NaLa(SO4)2 (space group P-1)
functional: HSE
V/N: 12.7 A^3/atom
measured: volume = 12.27 Å³/atom (diffraction)

SbAs3Te6 (space group P21/m), no spin
functional: r2SCAN+rVV10
V/N: 31.3 A^3/atom

Sb2S (space group P21/m, monoclinic)
functional: r2SCAN+D4
V/N: 32.3 A^3/atom

MgAg12Zn6 (space group R-3, rhombohedral)
functional: r²SCAN
V/N: 16.3 A^3/atom